crystal  space group  system  functional  volume [Å³/atom]  experimental value
CuInO2  P4mm  -  PET-OMat-S (machine-learned potential)  13.4  CuInO2 (R-3m): volume 13.60 Å³/atom (diffraction)
GaAl₆Sb₇  I4̄m2  +0.5% biaxial strain in the (001) plane  PET-OMat-S (machine-learned potential)  30.4  -
Si₄C₃Ge  Amm2  +2.4% uniaxial strain along [010]  PBEsol  12.7  -
δ-WN  -  +3% biaxial strain in the (0001) plane  PBE  10.7  unstrained WN (P-6m2): volume 10.23 Å³/atom (diffraction)
GaAl₅N₅P  P3m1  -  PET-OMAD-S (machine-learned potential)  11.8  -
Ca2LaFeO6  R-3  -  PET-OMat-S (machine-learned potential)  13.7  -
Nb₃ZrN₄  C2/m  -  LDA  10.7  -
NbTi₃O₈  P2/m  -  vdW-DF-cx  10.8  -
LiSb₃O₈  P2₁/c  -  PBEsol  11.4  volume 11.20 Å³/atom (diffraction)
GaAg  Pm3̄m  -  r2SCAN  17.4  volume 15.94 Å³/atom (diffraction)
RbVWO₆  Ima2  -  PBE+U  14.9  -
GeSSe  C2  -  r2SCAN  21.3  -
GaInO3  R3c  -  AM05  11.2  GaInO3 (P63/mmc): volume 11.42 Å³/atom (diffraction)
Fe2Pt3PdNi2  Pmm2  -  MACE-MPA-0 (machine-learned potential)  13.8  -
Ba₂BiTaO₆  Fm3̄m  -  MACE-MPA-0 (machine-learned potential)  16.5  -
CdCuO₂  P4̄m2  -  PBEsol  11.7  -
VTaCSi  R3m  at 10 GPa  PBEsol  12.1  -
IrCu  P-6m2  -  PBE  13.6  -
TaVO5  Cmmm  -  PET-MAD-S 1.6 (machine-learned potential)  17.1  TaVO5 (Pnma): volume 16.19 Å³/atom (diffraction)
KGaBr3  R3c  -  PBE  31.8  -
Cd₃HgZn₂Te₆  P3m1  at 4.5 GPa  Stillinger-Weber (force field)  29.4  -
Fe₃CoNi₈  P2/m  -  LDA  10.2  -
MgSn₂O₅  Cmcm  -1% uniaxial strain along [010]  PBEsol  13.0  -
PbTi₂SnO₆  P4mm  +1.5% biaxial strain in the (110) plane  PET-OMAD-S (machine-learned potential)  13.0  -
ordered Ba₀.₅Ca₀.₅Si₂  P3̄m1  -  PBEsol  22.6  -
ordered GaSb₀.₅As₀.₅  P3m1  +2% biaxial strain in the (0001) plane  PBE  27.7  -
CuPt-ordered InP₀.₅As₀.₅  -  +3% biaxial strain in the (10-10) plane  PBEsol  27.8  -
2H-CuAlO₂  P6₃/mmc  -  PBEsol  9.9  volume 9.99 Å³/atom (diffraction)
Sn4As3  R-3m  -  PBEsol  24.7  volume 24.76 Å³/atom (diffraction)
Ta₂O₅  Cmmm  +0.5% biaxial strain in the (100) plane  PBE  14.1  unstrained Ta2O5 (Pmmm): volume 12.73 Å³/atom (diffraction)
Ba₃Zr₂TiO₉  P4/mmm  -  rigid-ion Morse (force field)  14.2  -
MgCd3Se4  Amm2  -1.5% uniaxial strain along [100]  PBE  29.0  -